DFT results

Calculations on Rb₂NaCaF₆ (space group #225) (at 3 GPa) with r2SCAN yield a length of lattice vector a of 8.652 Å, a crystal density of 3.569 g/cm3, a ⟨d_NN⟩ of 2.334 Å, a distance from sodium to the closest atom in its first coordination shell of 2.150 Å, a maximum first-shell Na–neighbour separation r_max of 2.150 Å and a relative change in volume ΔV/V_0 of -6.534 %. With r2SCAN, we obtain for Hf₄RhIn (space group #123) (-2.4% biaxial strain in the (001) plane) a length of lattice vector a of 3.174 Å, a c of 12.06 Å, a crystal density of 12.73 g/cm3, a ⟨d_NN⟩ of 2.959 Å, a distance from hafnium to the closest atom in its first coordination shell of 2.809 Å and a maximum first-shell Hf–neighbour separation r_max of 3.379 Å. With r2SCAN, we obtain for LaNiZnAl (space group #160) a length of lattice vector a of 4.276 Å, a c of 15.20 Å, a crystal density of 6.001 g/cm3 and a ⟨d_NN⟩ of 2.581 Å. With r2SCAN, we obtain for Ga₃AlP₂As₂ (space group #25) a length of lattice vector a of 3.936 Å, a unit-cell parameter b of 3.936 Å, a c of 11.11 Å, a crystal density of 4.321 g/cm3, a ⟨d_NN⟩ of 2.395 Å and a distance from gallium to the closest atom in its first coordination shell of 2.380 Å. Calculations on Bi₂O₂Te (space group #139) with r2SCAN yield a length of lattice vector a of 3.989 Å, a c of 12.79 Å, a crystal density of 9.425 g/cm3, a ⟨d_NN⟩ of 2.561 Å, a distance from bismuth to the closest atom in its first coordination shell of 2.341 Å and a maximum first-shell Bi–neighbour separation r_max of 2.341 Å. Experiment gives Bi2O2Te (I4/mmm) a = 3.98, c = 12.7 Å (tetragonal layered). With r2SCAN, we obtain for Ir₅Ni (space group #123) (-2% biaxial strain in the (110) plane) a length of lattice vector a of 2.705 Å, a c of 10.90 Å, a crystal density of 21.24 g/cm3, a ⟨d_NN⟩ of 2.588 Å, a distance from nickel to the closest atom in its first coordination shell of 2.518 Å and a maximum first-shell Ni–neighbour separation r_max of 2.705 Å. Calculations on ScAuO₂ (space group #166) (+1% biaxial strain in the (0001) plane) with r2SCAN yield a length of lattice vector a of 3.278 Å, a c of 18.18 Å, a crystal density of 8.066 g/cm3, a ⟨d_NN⟩ of 2.066 Å, a distance from gold to the closest atom in its first coordination shell of 2.043 Å and a maximum first-shell Au–neighbour separation r_max of 2.043 Å. Calculations on Pt₂Te (space group #194) (+1.5% uniaxial strain along [1-100]) with r2SCAN yield a length of lattice vector a of 3.948 Å, a c of 8.814 Å, a crystal density of 14.61 g/cm3, a ⟨d_NN⟩ of 2.695 Å, a distance from platinum to the closest atom in its first coordination shell of 2.695 Å and a maximum first-shell Pt–neighbour separation r_max of 2.919 Å. With r2SCAN, we obtain for GaAl2N2P (space group Cm) a length of lattice vector a of 11.12 Å, a unit-cell parameter b of 3.359 Å, a c of 4.735 Å, a crystal density of 3.771 g/cm3, a ⟨d_NN⟩ of 1.981 Å and a lattice angle β of the conventional cell of 114.5 deg. With r²SCAN+D3(BJ), we obtain for Nb₃SeTe₈ (space group #12) a length of lattice vector a of 12.98 Å, a unit-cell parameter b of 7.853 Å, a c of 6.542 Å, a crystal density of 6.868 g/cm3, a ⟨d_NN⟩ of 2.766 Å and a lattice angle β of the conventional cell of 91.44 deg. Calculations on LiO8 (space group C2) (-2.4% biaxial strain in the (001) plane) with r2SCAN yield a length of lattice vector a of 7.538 Å, a unit-cell parameter b of 5.867 Å, a c of 4.980 Å, a crystal density of 2.561 g/cm3 and an out-of-plane strain normal to (001) of 0.557 %. Calculations on SrRu₂P₂ (space group #139) with PBEsol yield a length of lattice vector a of 4.022 Å, a c of 10.95 Å, a crystal density of 6.590 g/cm3, a ⟨d_NN⟩ of 2.499 Å and an average distance from Sr to its 16 nearest neighbors of 3.332 Å. Experiment gives it a = 4.033, c = 11.135 Å (diffraction). With PBEsol, we obtain for Ag2Cu5 (space group I4/mmm) a length of lattice vector a of 2.755 Å, a c of 23.76 Å, a crystal density of 9.823 g/cm3 and a ⟨d_NN⟩ of 2.527 Å. With r2SCAN, we obtain for YHfSb (space group #139) a length of lattice vector a of 4.260 Å, a c of 16.53 Å, a crystal density of 8.617 g/cm3, a ⟨d_NN⟩ of 3.051 Å and an average distance from Hf to its 8 nearest neighbors of 3.025 Å. Calculations on Y₃ZnAl₂ (space group #123) with r2SCAN yield a length of lattice vector a of 3.556 Å, a c of 10.99 Å, a crystal density of 4.614 g/cm3, a ⟨d_NN⟩ of 3.100 Å and an average distance from Al to its 8 nearest neighbors of 3.129 Å. With r2SCAN, we obtain for Cu₃Sn (space group #194) a length of lattice vector a of 5.537 Å, a c of 4.238 Å, a crystal density of 9.129 g/cm3, a ⟨d_NN⟩ of 2.610 Å, a distance from copper to the closest atom in its first coordination shell of 2.572 Å and a maximum first-shell Cu–neighbour separation r_max of 2.965 Å. Experimentally, Cu3Sn (phase not stated) has a density of 8.9 g/cm³ (298 K). Calculations on monoclinic Ag₂CO₃ with r2SCAN yield a length of lattice vector a of 3.174 Å, a unit-cell parameter b of 9.658 Å, a c of 4.907 Å, a crystal density of 6.100 g/cm3, a ⟨d_NN⟩ of 1.599 Å and a lattice angle β of the conventional cell of 93.64 deg. When it is measured, a = 4.852, b = 9.549, c = 3.254 Å (295 K, synchrotron X-ray powder diffraction, on the paper's own axes) and the density is 6.1 g/cm³. With HSE06, we obtain for ordered SnSe₀.₅S₁.₅ (space group #166) a length of lattice vector a of 7.518 Å, a c of 18.00 Å, a crystal density of 4.667 g/cm3, a ⟨d_NN⟩ of 2.592 Å and an average distance from Se to its 3 nearest neighbors of 2.688 Å. Calculations on Sn₆SiC (space group #156) (-0.75% biaxial strain in the (0001) plane) with r2SCAN yield a length of lattice vector a of 4.247 Å, a c of 14.34 Å, a crystal density of 5.576 g/cm3, a ⟨d_NN⟩ of 2.518 Å, a distance from carbon to the closest atom in its first coordination shell of 2.188 Å and a maximum first-shell C–neighbour separation r_max of 2.188 Å. With r2SCAN, we obtain for In₃Al₂P₄Sb (space group #160) a length of lattice vector a of 4.131 Å, a c of 51.18 Å, a crystal density of 4.242 g/cm3, a ⟨d_NN⟩ of 2.498 Å, a distance from antimony to the closest atom in its first coordination shell of 2.645 Å and a maximum first-shell Sb–neighbour separation r_max of 2.704 Å. With r2SCAN, we obtain for TiTa₄Mo (space group #12) a length of lattice vector a of 10.29 Å, a unit-cell parameter b of 3.227 Å, a c of 6.626 Å, a crystal density of 13.79 g/cm3, a ⟨d_NN⟩ of 2.773 Å and a lattice angle β of the conventional cell of 108.3 deg. Calculations on Ga3Al5As4Sb4 (space group R3m) with r2SCAN yield a length of lattice vector a of 4.190 Å, a c of 82.14 Å, a crystal density of 4.510 g/cm3 and a ⟨d_NN⟩ of 2.526 Å. With HSE06+D3, we obtain for SiBr₂Cl (space group #12) (at 2 GPa) a length of lattice vector a of 6.138 Å, a unit-cell parameter b of 11.02 Å, a c of 7.025 Å, a crystal density of 3.228 g/cm3, a ⟨d_NN⟩ of 2.105 Å and a distance from chlorine to the closest atom in its first coordination shell of 2.025 Å. Calculations on GeTe2 (space group Fdd2) (+1.5% biaxial strain in the (001) plane) with r2SCAN yield a length of lattice vector a of 13.78 Å, a unit-cell parameter b of 26.34 Å, a c of 7.707 Å, a crystal density of 4.670 g/cm3, a ⟨d_NN⟩ of 2.601 Å and a distance from germanium to the closest atom in its first coordination shell of 2.594 Å.